Computed values

- Li2Ba2ZrSeS4 [No. 12]: GGA-PBEsol calculated band gap 0.5 eV
- ZrMo3CN3 [No. 156]: r²SCAN calculated band gap 0.0 eV
- AlB2As3 [No. 156]: DD-RSH-CAM calculated band gap 1.0 eV
- W2B [No. 140], +3% strain applied along the [100] axis: HSE calculated band gap 0.0 eV; vs measured: unstrained W2B (I4/mcm): band gap = 0 eV (a metal, no gap)
- B2NP [P-4m2], -1.5% biaxial strain in the (110) plane: GFN1-xTB (tight binding) calculated band gap 2.5 eV
- LiNbO3-type ZnGeO3, +2% [11-20] uniaxial strain, lateral dimensions fixed: GGA-PBEsol calculated band gap 1.5 eV
- RbCs2NbO4 [No. 121]: DD-r2SCANH calculated band gap 6.4 eV
- HfSi5C6 [No. 146], +3% equibiaxial strain in (0001): DSH calculated band gap 2.2 eV
- RbY2TlTe4 [P-6m2]: HSE calculated band gap 1.8 eV
- W6PbGe2P3 [No. 35]: optB88-vdW calculated band gap 0.0 eV
- TiSnPtS6 [No. 146]: LDA calculated band gap 0.4 eV
- GeSi2 [No. 156], +2.4% [0001] uniaxial strain, lateral dimensions fixed: HSEsol calculated band gap 1.0 eV
- CsTlLi2Sn2S4 [No. 8]: PBE0 (remark: doubtful: it relaxed to a cell whose proportions differ from the given one's by over 8%) calculated band gap 2.6 eV
- NaAgBr6 [R-3]: r2SCAN+SOC calculated band gap 0.0 eV
- TlNbO4 [No. 13]: HISS+SOC calculated band gap 4.3 eV
- CsPbCO3F [No. 187]: LDA calculated band gap 3.2 eV; vs measured: band gap = 4.15 eV